First-principles data

ScRh$_{4}$Ga$_{3}$ (R-3m) by DFT (r2SCAN) => average volume per atom 14 Å^3/atom
Zr$_{3}$AlN (Cmcm), [001] axis strained uniaxially by -1.5% by hybrid DFT (HSE06) => DOS within ~0.2 eV of E$_{F}$ 0.397 states/eV per atom, ΔE vs. the undeformed cell 2.777 meV atom⁻¹, uniaxial tensile stress (negative in compression) -3.510 GPa
Mg$_{2}$VSb$_{3}$ (Cmc2$_{1}$), at the lattice parameters of Mg$_{2}$PSb$_{3}$ by hybrid DFT (HSE06) => calculated energy band gap 0.0 eV
magnesium orthogermanate (Fd-3m), P = 2.5 GPa by rigid-ion Morse (force field) => average volume per atom 10 Å^3/atom [experimental value: Mg2GeO4 (Fd-3m) at ambient pressure: volume 10.01 Å³/atom (diffraction)]
Cr$_{3}$Pt$_{12}$Al (P4/mmm) by optB88-vdW (remark: doubtful: it includes the strain energy of another functional's geometry) => formation energy -0.3 eV per atom
Hf$_{3}$B$_{2}$ (P4/mbm) by r2SCAN+SOC => average volume per atom 15 Å^3/atom
LaAu$_{6}$Si$_{2}$ (P4/mmm), -0.8% biaxial strain parallel to (001) by r2SCAN+rVV10 => average volume per atom 18 Å^3/atom
MoCo$_{4}$Al$_{5}$ (P4/mmm), -1.2% biaxial strain parallel to (001) by r2SCAN+SOC => DOS within ~0.2 eV of E$_{F}$ 0.527 states/eV per atom, ΔE vs. the undeformed cell 1.747 meV atom⁻¹, mean in-plane stress (negative in compression) -1.593 GPa